Calculated properties

Calculations on a substitutional As impurity at the P site in NaHgPO4 in Cmcm (1 out of 4) with r2SCAN+D3(BJ) yield a calculated widest band gap in the vicinity of the Fermi level of 2.065 eV and a calculated energy gap between occupied and unoccupied states of 2.065 eV.

With PBEsol, we obtain for a neutral vacant Al site in Ba2MgAl2As4 in C2/m (36-atom simulation cell) a calculated widest band gap in the vicinity of the Fermi level of 0.465 eV and a calculated energy gap between occupied and unoccupied states of 0.000 eV.

With sX-LDA, we obtain for a substitutional C impurity at the N site (site 3 of 4) in Y3Sc3In2N8 in R-3m (1 out of 24) (remark: doubtful) a calculated widest band gap in the vicinity of the Fermi level of 0.534 eV.

With HSE06, we obtain for RbKSb2S4 in C2 a calculated widest band gap in the vicinity of the Fermi level of 2.456 eV and a calculated energy gap between occupied and unoccupied states of 2.456 eV.

With rev-vdW-DF2, we obtain for neutral Sb on the Te site (site 1 of 3) in Sb2SeTe2 in P-1 (30-atom simulation cell) a calculated widest band gap in the vicinity of the Fermi level of 0.249 eV and a calculated energy gap between occupied and unoccupied states of 0.000 eV. In experiments on undoped Sb2SeTe2 (alloy, R-3m), the band gap is 0.42 eV (98 K, FTIR).

Calculations on Ga substituting for Al (6-fold site) in sillimanite (Al2SiO5) in Pnma (1 in 8) with WC yield a calculated widest band gap in the vicinity of the Fermi level of 4.831 eV and a calculated energy gap between occupied and unoccupied states of 4.831 eV. When undoped Al2SiO5 (Pnma) is measured, the band gap is 9.1 eV (single crystal, XPS valence edge plus core-level electron energy loss onset).

With r2SCAN, we obtain for Zn6AgTi7O21 in P1 (close dopant pair) a calculated widest band gap in the vicinity of the Fermi level of 2.224 eV and a calculated energy gap between occupied and unoccupied states of 0.465 eV.

With r2SCAN+D4, we obtain for a neutral vacant O site (site 1 of 3) in BaSe2O5 in C2/c (32-atom simulation cell) a calculated widest band gap in the vicinity of the Fermi level of 1.938 eV and a calculated energy gap between occupied and unoccupied states of 1.938 eV.

With B3PW91, we obtain for Al substituting for Ga (site 4 of 5) in InGa5PAs5 in Pm (1 in 10) a calculated widest band gap in the vicinity of the Fermi level of 1.665 eV and a calculated energy gap between occupied and unoccupied states of 1.665 eV.

With HSE06, we obtain for a neutral O self-interstitial in HfTi2O6 in Cm (36-atom simulation cell) a calculated widest band gap in the vicinity of the Fermi level of 3.829 eV and a calculated energy gap between occupied and unoccupied states of 3.829 eV.

With r2SCAN, we obtain for Se substituting for Te (site 3 of 7) in Cd5Hg2Te7 in Cm (1 in 21) a calculated widest band gap in the vicinity of the Fermi level of 0.443 eV and a calculated energy gap between occupied and unoccupied states of 0.443 eV.

With vdW-DF-cx, we obtain for a neutral vacant Ti site (site 2 of 2) in NaLaTi2O6 in R3 (40-atom simulation cell) a calculated widest band gap in the vicinity of the Fermi level of 2.093 eV and a calculated energy gap between occupied and unoccupied states of 0.000 eV.

With HSE06, we obtain for a substitutional I impurity at the Cl site in CsClF2 in R-3m (1 out of 8) a calculated widest band gap in the vicinity of the Fermi level of 4.732 eV and a calculated energy gap between occupied and unoccupied states of 4.732 eV.

With HSE06, we obtain for a substitutional Sr impurity at the Ba site (7-fold site) in β-K2SO4-type Ba2SiO4 (1 out of 8) a calculated widest band gap in the vicinity of the Fermi level of 6.458 eV and a calculated energy gap between occupied and unoccupied states of 6.458 eV.

Calculations on Pb3O4 in Pbam with r2SCAN+rVV10 yield a calculated widest band gap in the vicinity of the Fermi level of 1.261 eV and a calculated energy gap between occupied and unoccupied states of 1.261 eV. In the lab, Pb3O4 (red lead, P42/mbc) shows a band gap of 2.14 eV.

Calculations on Cs3ClBr2 in P-3m1 with evGW0@r2SCAN yield a calculated widest band gap in the vicinity of the Fermi level of 7.347 eV and a calculated energy gap between occupied and unoccupied states of 7.347 eV.

Calculations on a substitutional Te impurity at the Cl site (site 2 of 2) in Fr2TaOCl5 in I4mm (1 out of 20) with HISS yield a calculated widest band gap in the vicinity of the Fermi level of 2.111 eV, a calculated energy gap between occupied and unoccupied states of 2.111 eV, a net μ_spin per cell of 1 Bohr magnetons and a largest on-site spin moment of 0.543 Bohr magnetons.

Calculations on a substitutional Ba impurity at the Sr site in SrO2 in Cmcm (6.25% Ba-doped) with HSE06 yield a calculated widest band gap in the vicinity of the Fermi level of 4.436 eV and a calculated energy gap between occupied and unoccupied states of 4.436 eV.

Calculations on a neutral vacant Te site in vacancy-ordered double perovskite Rb2TeI6 in P4/mnc (36-atom simulation cell) with r2SCAN (remark: doubtful: the cell, or its vacuum, may be too small for this result) yield a calculated widest band gap in the vicinity of the Fermi level of 0.530 eV and a calculated energy gap between occupied and unoccupied states of 0.530 eV. Measurements on undoped Rb2TeI6 (P4/mnc) find an optical gap of 1.46 eV (300 K, diffuse reflectance).

Calculations on neutral H in an interstitial position in FrTl2F7 in Cmmm (30-atom simulation cell) with ωB97X yield a calculated widest band gap in the vicinity of the Fermi level of 7.187 eV, a calculated energy gap between occupied and unoccupied states of 7.187 eV and a net μ_spin per cell of 1 Bohr magnetons.

Calculations on neutral Si on the Ge site (site 3 of 4) in Ge5Si3 in Amm2 (48-atom simulation cell) with GW (G0W0@r2SCAN) yield a calculated widest band gap in the vicinity of the Fermi level of 0.795 eV and a calculated energy gap between occupied and unoccupied states of 0.795 eV.

Calculations on baddeleyite TiO2 with evGW0@r2SCAN yield a calculated widest band gap in the vicinity of the Fermi level of 3.935 eV and a calculated energy gap between occupied and unoccupied states of 3.935 eV. Measurements on TiO2 (TiO2(B)) find a band gap of 3.0 eV (n-type).

Calculations on a substitutional Fe impurity at the Ni site (site 1 of 2) in Ni3Se4O10Cl2 in C2/m (16.7% Fe-doped) with HSE06 (remark: not the ground state) yield a calculated widest band gap in the vicinity of the Fermi level of 3.320 eV, a calculated energy gap between occupied and unoccupied states of 3.320 eV, a net μ_spin per cell of 14 Bohr magnetons and a largest on-site spin moment of 3.627 Bohr magnetons.

Calculations on Cd4Hg2S3Se3 in Pmm2 with HSE06 yield a calculated widest band gap in the vicinity of the Fermi level of 1.111 eV and a calculated energy gap between occupied and unoccupied states of 1.111 eV.

Calculations on F substituting for O (2-fold site) in LiNbO3 in Pm (1 in 18) with HSE06 yield a calculated widest band gap in the vicinity of the Fermi level of 3.209 eV and a calculated energy gap between occupied and unoccupied states of 0.000 eV. Experiment gives undoped LiNbO3 (trigonal, R3c) a band gap of 4.2 eV (single crystal).

Calculations on SnSi7C8 in C2 with r2SCAN yield a calculated widest band gap in the vicinity of the Fermi level of 1.831 eV and a calculated energy gap between occupied and unoccupied states of 1.831 eV.

With r2SCAN+rVV10, we obtain for a substitutional Ni impurity at the Sn site in chalcopyrite ZnSnP2 (1 out of 10) a calculated widest band gap in the vicinity of the Fermi level of 0.732 eV and a calculated energy gap between occupied and unoccupied states of 0.000 eV. In the lab, ZnSnP2 (chalcopyrite, I-42d) shows a band gap of 1.45 eV (300 K, direct, undoped).

With HSE06, we obtain for a substitutional Cl impurity at the S site in Zn4SSe3 in P-43m (1 out of 4) a calculated widest band gap in the vicinity of the Fermi level of 2.421 eV and a calculated energy gap between occupied and unoccupied states of 0.000 eV.

With mTASK, we obtain for a substitutional Se impurity at the I site (2-fold site) in PtPbBi6I12 in R-3 (1 out of 24) a calculated widest band gap in the vicinity of the Fermi level of 1.641 eV and a calculated energy gap between occupied and unoccupied states of 0.000 eV.

Calculations on NbVO5 in Pnma with r2SCAN+rVV10 yield a calculated widest band gap in the vicinity of the Fermi level of 2.393 eV and a calculated energy gap between occupied and unoccupied states of 2.393 eV.

Calculations on neutral Ba on the La site in BaLaAuTe3 in P21/m (24-atom simulation cell) with PBEsol+D3 (remark: doubtful) yield a calculated widest band gap in the vicinity of the Fermi level of 0.550 eV.

Calculations on perovskite YTiO3 in Pnma with HSE06 yield a calculated widest band gap in the vicinity of the Fermi level of 2.875 eV and a calculated energy gap between occupied and unoccupied states of 2.093 eV. Experiment gives YTiO3 (Pnma) a band gap of 1.0 eV (Mott gap, approximate).